DFT results

* K4TiMn2As4 in P-42c: r2SCAN+rVV10 ΔEf -0.66 eV atom⁻¹
* ZnSi₂N₂Br₄ in P2₁: r²SCAN magnetic moment per atom 0.00 μB/atom
* GeC4F3 in P2: HSE06 theoretical band gap 0.00 eV
* Ba3SrTa2O9 in P-3m1, no spin: GGA-PBE crystal density 6.96 g/cm^3, atomisation energy per atom 6.43 eV atom⁻¹
* BaIr2B2C in I4/mmm: r²SCAN cell volume per atom 13.7 Å³ per atom
* OsN₂F₃ in C2/c: r²SCAN cell volume per atom 14.1 Å³ per atom
* lanthanum iridium phosphide (LaIr₂P₂) in C2: GGA-PBE magnetic moment per atom 0.00 μB/atom
* Cs-Hg-Pb compound Cs₂HgPb in Cmcm: HSE06 ΔEf -0.27 eV atom⁻¹
* Fe₂NaOF₅ in Imm2: PBE+U crystal density 3.42 g/cm^3
* trigonal potassium germanium fluoride: HSE06 theoretical minimum vertical gap between the valence and conduction bands 8.76 eV
* Ce-Au-Al compound CeAuAl₃ in I4mm: r²SCAN ΔEf -0.68 eV atom⁻¹
* chlorocyanogen (CNCl) in Pmmn: PBE+D3 cell volume per atom 20.7 Å³ per atom [observed: volume = 21.63 Å³/atom (diffraction)]
* barium difluoride (BaF₂) in P6̄: HSE06 theoretical minimum vertical gap between the valence and conduction bands 8.03 eV, crystal density 4.89 g/cm^3, ΔE vs. competing phases 73 meV atom⁻¹ [observed: BaF2 (Fm-3m): density = 4.89 g/cm³ (printed as specific gravity); BaF2 (fluorite, Fm-3m): smallest direct gap = 11.0 eV (single crystal, Γ15-Γ1 interband transition, above exciton peak, reflection spectra)]
* CaBe2Ge2-type Ir₂YSi₂: r²SCAN shear modulus G 71 GPa, E 190 GPa
* natisite-type TiNa₂GeO₅: r²SCAN cell volume per atom 12.6 Å³ per atom [observed: volume = 12.71 Å³/atom (diffraction)]
* rubidium lutetium chloride (Rb₂LuCl₅) in C2: GGA-PBE cell volume per atom 32.8 Å³ per atom
* Mn-Fe-Ir compound Mn₅FeIr₄ in I4₁md: r²SCAN cell volume per atom 13.5 Å³ per atom
* NiSe₆I₂ in P1̄: HSE06 theoretical band gap 1.56 eV
* Li-Zr-Ir-Sn compound LiZrIrSn in F4̄3m: HSE06 theoretical band gap 0.00 eV
* lead manganese titanium oxide (Pb₂MnTiO₆) in I4mm: r²SCAN shear modulus G 60 GPa, E 151 GPa
* Ca₂TlSbTe₄ in Cmmm: r²SCAN cell volume per atom 33.3 Å³ per atom
* lanthanum rhodium nitride (LaRhN) in P4₂/mmc, element: H: r²SCAN avg. E_bind of H inserted into the host 0.38 eV
* yttrium copper nickel oxide (YCu₃Ni₄O₁₂) in Im3̄: r²SCAN ΔEf -1.30 eV atom⁻¹
* Mn-Fe-Sn compound MnFeSn₄ in I422: r²SCAN max. atomic moment 3.41 Bohr magnetons, μ_0M_s 0.00 T, absolute value of the spin polarization at EF 0.0 %, min(E_non-FM) − EFM -54 meV per magnetic atom